tin monoxide, 2D slab, +4% biaxial strain in its plane / DFT (PBEsol) / theoretical minimum direct energy gap: 2.467 eV
GeSi₂N₄ (P2₁/m) / GFN1-xTB (tight binding) / theoretical minimum direct energy gap: 3.885 eV
PbSnSe2 (R-3m), +1.2% uniaxial strain along [11-20] / HSE03+SOC (remark: doubtful: the gap is so narrow that the bands may be crossed or inverted) / theoretical minimum direct energy gap: 0.143 eV
Sr₃AsBi (Pm-3m) / DFT (r2SCAN) / theoretical minimum direct energy gap: 0.214 eV
NaBiO2 (P63/mmc) / HSEsol / theoretical minimum direct energy gap: 2.708 eV
InGaAl₂Sb₄ (Pmm2), at 2 GPa / HSE06@PBE / theoretical minimum direct energy gap: 1.420 eV
W₄S₃Se₅ (P3m1) / HSE06@PBE / theoretical minimum direct energy gap: 1.411 eV
In2Al3P3As2 (R3m), +2.4% biaxial strain in the (0001) plane, other dimensions held / RPBE / theoretical minimum direct energy gap: 1.020 eV
PbBi₂SnO₆ (R32), at 2.5 GPa / PBE0@PBE / theoretical minimum direct energy gap: 2.315 eV
CuAu-I AlGaAs₂, -3% biaxial strain in the (110) plane / hybrid DFT (HSE06) / theoretical minimum direct energy gap: 1.748 eV
In₂AlP₂As (Cm), +1% uniaxial strain along [010] / DFT-LDA / theoretical minimum direct energy gap: 1.027 eV
hexagonal cadmium telluride / B3LYP / theoretical minimum direct energy gap: 1.886 eV [measured: CdTe (P63mc): band gap 1.47 eV (film, UV-Vis absorption)]
fluorite-type strontium fluoride / GW (G₀W₀@PBE) / theoretical minimum direct energy gap: 10.18 eV
famatinite Ga₃AlAs₄, +3% uniaxial strain along [100], other dimensions held / HSE06@PBE / theoretical minimum direct energy gap: 1.174 eV [measured: Ga0.75Al0.25As (alloy, F-43m): band gap 1.81 eV (film, 300 K, direct, reflectivity)]
Mg₃N₂O₈ (P2₁/c), +2% uniaxial strain along [001] / PBE0@PBE / theoretical minimum direct energy gap: 7.867 eV
GaAlN₂ (P3m1), -1% biaxial strain in the (0001) plane / GW (G₀W₀@PBE) / theoretical minimum direct energy gap: 3.940 eV
CaSrTi₂O₆ (Pmm2), +1.5% uniaxial strain along [100] / r²SCANh / theoretical minimum direct energy gap: 3.524 eV
indium monoselenide (I4/mcm), on the lattice of InTe / hybrid DFT (HSE06) / theoretical minimum direct energy gap: 0.686 eV [measured: unstrained InSe (hexagonal layered): smallest direct gap 1.4 eV]
BaAl₂ZrO₆ (R32) / HSEsol / theoretical minimum direct energy gap: 4.505 eV
SnPbSSe (Pm), -0.75% uniaxial strain along [010] / B3PW91 / theoretical minimum direct energy gap: 1.819 eV
Be4TeO7 (F-43m), -1% biaxial strain in the (111) plane / DFT (PBEsol) / theoretical minimum direct energy gap: 1.509 eV
Rb₃SbSe₄ (I-42m) / DFT (PBE) / theoretical minimum direct energy gap: 1.487 eV
Ba₂SnZrO₆ (P4/mmm) / DFT (PBE) / theoretical minimum direct energy gap: 2.533 eV [measured: BaZr0.5Sn0.5O3 (alloy, Pm-3m): band gap 4.2 eV (UV-vis diffuse reflectance at room temperature)]
PbTeO3 (P21/m), +2% uniaxial strain along [010] / r²SCAN+rVV10 / theoretical minimum direct energy gap: 2.560 eV
hexagonal perovskite cesium magnesium chloride, -0.5% biaxial strain in the (0001) plane / DFT (r2SCAN) / theoretical minimum direct energy gap: 5.932 eV [measured: unstrained CsMgCl3 (P63/mmc): band gap 8.5 eV]
SnSi₁₁ (Cm), at 2 GPa / hybrid DFT (HSE06) (remark: doubtful: the step to a band edge, which was taken from another method's bands, may not hold here) / theoretical minimum direct energy gap: 0.586 eV
In₂SeS (R3m), +1.5% biaxial strain in the (0001) plane, other dimensions held / HSE06@PBE (remark: doubtful: the step to a band edge, which was taken from another method's bands, may not hold here) / theoretical minimum direct energy gap: 0.661 eV
GaSc3N4 (P-6m2) / HSEsol / theoretical minimum direct energy gap: 2.248 eV
Sc₂AlN₃ (I4/mmm), +2.4% biaxial strain in the (110) plane / GW (G₀W₀@PBE) / theoretical minimum direct energy gap: 1.542 eV
Sr₂TiSnO₆ (P4/mmm), on the lattice of Ba2TiSnO6 / r²SCAN+rVV10 / theoretical minimum direct energy gap: 2.544 eV
CaAl₂HfO₆ (Imm2), at 9 GPa / PW91 / theoretical minimum direct energy gap: 4.182 eV
Li2TaAsO6 (R3) / HSE06@PBE / theoretical minimum direct energy gap: 4.815 eV